DFT results

| formula | space group | functional | result | observed |
|---|---|---|---|---|
| Co3 In2 Mg1 | P4/mmm | r2SCAN meta-GGA | d ln M/d ln V 1.68; bulk modulus under hydrostatic loading 81.9 GPa | - |
| Au1 Ba1 Sb1 | I41md | r²SCAN+rVV10 | cell volume per atom 30.7 Å³ per atom | Au1 Ba1 Sb1 (P63/mmc): volume 30.26 Å³/atom (293 K, diffraction) |
| Mg16CuAl12 | Cm | r2SCAN meta-GGA | density of states at the Fermi level 0.30 per eV per atom | - |
| MgNb2O6 | C2/m | r2SCAN meta-GGA | valence-band separation Ev1 − Ev2 0.08 eV | - |
| Li1 O4 Rb1 Zn3 | Cm | r2SCAN meta-GGA | mh* (15° from a*) 1.4 m0; hole effective mass along b 1.7 m0; hole effective mass at 15 degrees from the crystallographic c direction 6.2 m0 | - |
| Mn1 Ni1 Pd3 | Cmcm | r2SCAN meta-GGA | largest magnetic moment from the spin density integrated over an atomic sphere 4.01 Bohr magnetons | - |
| LaCeCu2Ge2 | P-3m1 | r2SCAN meta-GGA | μ_0M_s 0.094 T; spin polarization of the density of states at the Fermi level 51 % | - |
| La3 Ni1 Sn1 | P63/mmc | r2SCAN meta-GGA | Re εr at 633 nm wavelength -2.6; imaginary part of the relative permittivity at 633 nm 23 | - |
| Cd1 Se5 Zn4 | R3m | HSE06 hybrid DFT | calculated minimum direct energy gap 1.91 eV; calculated band-gap energy (incl. SOC) 1.76 eV; calculated lowest direct bandgap including spin-orbit interaction 1.76 eV | Cd0.2Zn0.8Se (alloy, zincblende, F-43m): band gap 2.37 eV (film, 300 K, spectroscopic ellipsometry) |
| Na1 O4 Os1 Rb1 | I-4 | r2SCAN meta-GGA | Na quadrupolar coupling magnitude 0.395 MHz; highest Na NQR frequency 0.197 MHz; oxygen electric field gradient (Vzz) 8.25 ×10²¹ V/m²; EFG asymmetry (O) 0.48; O quadrupolar coupling magnitude 5.11 MHz; highest O NQR frequency 1.47 MHz | - |
| As4 Pd7 Y3 | C2/m | r2SCAN meta-GGA | cell volume per atom 17.8 Å³ per atom | - |
| C13H32Br2N2O2 | P1 | r²SCAN+rVV10 | bandgap pressure coefficient αP 286 meV/GPa; calculated volumetric deformation potential of the energy gap -3.23 eV; calculated volume deformation potential of the minimum direct band gap -3.15 eV; bulk modulus under hydrostatic loading 11.3 GPa | - |
| CuAlSeS | Cc | r2SCAN meta-GGA | copper electric field gradient (Vzz) 1.75 ×10²¹ V/m²; EFG asymmetry (Cu) 0.55; Cu quadrupolar coupling magnitude 9.31 MHz; highest Cu NQR frequency 4.88 MHz; aluminum electric field gradient (Vzz) -0.35 ×10²¹ V/m²; EFG asymmetry (Al) 0.35 | - |
| NiSiF6·6H2O | R-3 | r²SCAN+U+rVV10 | nickel electric field gradient (Vzz) -0.035 ×10²¹ V/m²; EFG asymmetry (Ni) 0.00; Ni quadrupolar coupling magnitude 0.137 MHz; highest Ni NQR frequency 0.068 MHz; silicon electric field gradient (Vzz) 0.035 ×10²¹ V/m²; EFG asymmetry (Si) 0.00 | - |
| Pd1 Pt4 Si3 Sr2 | P-4m2 | r2SCAN meta-GGA | density of states at the Fermi level with spin-orbit coupling 0.49 per eV per atom | - |
| Cr1 F8 In2 Sr1 | P-1 | r²SCAN+U | magnetic moment on the chromium atom 3.02 Bohr magnetons | - |